Simulation summary

Calculations on La2Pd2Ga4SiGe [Pmn21] (2 + 2 superlattice) with DFT-PBEsol yield a volume of 18.8 A^3/atom.

With DFT (LDA), we obtain for TaFe₄Zn [F4̄3m] a volume of 11.6 A^3/atom.

Calculations on MgSnSe2 [P4/nmm] (4 + 4 superlattice) with PET-OMat-S (machine-learned potential) yield a volume of 24.8 A^3/atom.

With MACE-MPA-0 (machine-learned potential), we obtain for Pb₂CdSnSe₂S₂ [P2/m] (SL with (m, n) = (2, 2)) a volume of 26.3 A^3/atom.

Calculations on strontia (SrO) [P6₃/mmc] with PET-OMAD-S (machine-learned potential) yield a volume of 16.5 A^3/atom. Experiment gives SrO (Fm-3m) a volume of 17.19 Å³/atom (298 K, diffraction).

Calculations on Zr₃AlB [Pm3̄m] with DFT-PBEsol yield a volume of 19.1 A^3/atom.

Calculations on CuPt-ordered Al₀.₅Ga₀.₅As with CHGNet 0.3.0 (machine-learned potential) yield a volume of 23.6 A^3/atom.

Calculations on ordered V₃Al₀.₅Ga₀.₅ [P4̄m2] (SL with (m, n) = (2, 2)) with PET-OMat-S (machine-learned potential) yield a volume of 13.8 A^3/atom.

Calculations on CsSbTe₂ [R3m] with PET-OMat-S (machine-learned potential) yield a volume of 40.7 A^3/atom.

Calculations on ceria (cerium dioxide) with DFT-HSE06 yield a volume of 13.1 A^3/atom. As measured, it has a volume of 13.19 Å³/atom (295 K, diffraction).

With DFT-PBEsol, we obtain for ordered Li₂Si₀.₅Ge₀.₅Te₃ [Pmm2] (SL with (m, n) = (1, 1)) a volume of 29.2 A^3/atom.

With DFT-r2SCAN, we obtain for tungsten digermanide (WGe₂) [I4/mmm] a volume of 15.1 A^3/atom.

With DFT-r2SCAN, we obtain for NbAsP [Cm] a volume of 17.1 A^3/atom.

Calculations on potassium niobium oxide (KNbO₃) [Amm2] with DFT-PBEsol yield a volume of 12.8 A^3/atom. Experiment gives it a volume of 12.94 Å³/atom (diffraction).

Calculations on BaAuSi [P-6m2] with SevenNet-l3i5 (machine-learned potential) yield a volume of 27.8 A^3/atom.

Calculations on TaTiNbMo₃ [P2/m] (SL with (m, n) = (1, 1)) with DFT-r2SCAN yield a volume of 16.5 A^3/atom.